compound, space group, case, theory, remark, result, expt.
ZrZnGa2, P42/mmc, (001) surface, r2SCAN, -, surface energy σ 1.5 J m-2, -
Ba2LaCu3O7, #47, -, r2SCAN, -, heat of formation -2.0 eV per atom, -
Ca2MgMoO6, #14, -, r2SCAN, -, heat of formation -2.9 eV per atom, -
Mn2CrMo2O12(100) surface, #60, -, r2SCAN, -, surface energy σ 0.2 J m-2, -
NdSc4BiSb4, #87, -, r2SCAN, -, ρ_calc 6.19 g/cm³; energy relative to the most stable decomposition products 48 meV/atom; DOS at E_F 0.14 per eV per atom, -
Ruddlesden-Popper Sr2ZrO4, I4/mmm, -, r2SCAN, -, bulk elastic modulus 129 GPa, -
Tl2Ti5O11(100) surface, #12, -, r²SCAN+U+rVV10, -, surface energy σ 0.6 J m-2, -
BeGaAl2GeN5, #20, -, r2SCAN, -, calculated energy gap 3.7 eV, -
B4As3P, #31, -, r²SCAN+rVV10, -, ρ_calc 4.75 g/cm³; energy relative to the most stable decomposition products 24 meV/atom; E_coh 4.94 eV per atom, -
Cs2RbBi2Ta3O12, #8, -, r²SCAN+rVV10, -, ρ_calc 6.31 g/cm³; E_coh 5.78 eV per atom, -
HfNiB, #62, -, r2SCAN, -, bulk elastic modulus 215 GPa, -
Na6Ba2SrTe6, #148, -, r²SCAN+rVV10, -, shear modulus G 15 GPa; Young's modulus of elasticity 37 GPa, -
BaAu2SnS4, #20, -, an optimally tuned hybrid with spin-orbit coupling, -, calculated energy gap 1.9 eV, -
MoPd25Sn6, #221, -, r2SCAN, -, heat of formation -0.4 eV per atom, -
Ba2HfSnS6, #14, -, r²SCAN+rVV10, -, ρ_calc 5.21 g/cm³; energy relative to the most stable decomposition products 15 meV/atom; E_coh 5.05 eV per atom, -
Ca2Al2O5, #55, element: O, "r²SCAN, initial state alone", -, mean initial-state O 1s core-level binding energy 526.56 eV; largest initial-state O 1s core-level shift between any two sites 0.20 eV, -
Sr5LaAlHf3Ge2O18(010) surface, #8, against: GaN, "HSE06, as a correction to r²SCAN", a learned potential puts a cut that couldn't be used 0.20 J/m² lower, IP_HSE06 7.43 eV; depth of the HSE06 conduction band minimum below the vacuum level 1.03 eV, -
angelellite (Fe4O3(AsO4)2), P-1, -, r²SCAN+U, -, cell volume per atom 11 Å³ per atom, volume 11.08 Å³/atom (diffraction)
Li3Mg22TiGe13, R3, -, r2SCAN, -, cell volume per atom 21 Å³ per atom, -
Cs2LiAlAs2, #64, -, optB86b-vdW, -, cell volume per atom 28 Å³ per atom, -
NaAc5Se8, #82, -, r²SCAN+rVV10, -, elongation of the equilibrium crystal shape 1.08; flatness of the Wulff construction 1; area fraction of the dominant facet family in the Wulff shape 23 %; weighted surface energy of the Wulff shape 0.78 J m-2; E_form (5 nm NP) -2.127 eV per atom; Wulff shape sphericity Ψ 0.96, -
LiTi3O2, #194, -, r2SCAN, -, cell volume per atom 12 Å³ per atom, -
Zr3N2, #167, -, r2SCAN, -, ρ_calc 6.93 g/cm³; energy relative to the most stable decomposition products 31 meV/atom; E_coh 6.91 eV per atom; DOS at E_F 0.38 per eV per atom, -
BaWO4-II, -, -, "r²SCAN (on a learned potential's structures, which DFT didn't relax again where its forces were small, with any size correction from that potential's own relaxations)", here with no correction for the supercell's size, "E_m (Cu_i, lowest-barrier path) 0.67 eV", -
ilmenite-type NaNbO3, R-3, -, r2SCAN, -, heat of formation -2.7 eV per atom, "NaNbO3 (orthorhombic, Pbcm): formation enthalpy -1287 kJ/mol, or -2.668 eV/atom (298 K)"
ZrTaN, #129, -, r2SCAN, -, heat of formation -1.3 eV per atom, -
HfZrCo2Al8Sb4, #139, -, r2SCAN, -, shear modulus G 52 GPa; Young's modulus of elasticity 130 GPa, -
La3CSb(11-20) surface, #194, -, r2SCAN, -, surface energy σ 0.6 J m-2, -
Mg3B2N4(110) surface, #68, -, r2SCAN, -, surface energy σ 1.0 J m-2, -
CaPa2HfO8, P-42m, -, r2SCAN, -, ρ_calc 8.90 g/cm³; energy relative to the most stable decomposition products 45 meV/atom; E_coh 7.46 eV per atom, -
Cs2CoAl4Si2, #139, -, r²SCAN+rVV10, -, ρ_calc 3.89 g/cm³; energy relative to the most stable decomposition products 109 meV/atom; E_coh 3.60 eV per atom; DOS at E_F 0.12 per eV per atom, -
YNi3Zn9(010) surface, #12, ISPIN = 1, r2SCAN, -, surface energy σ 1.5 J m-2, -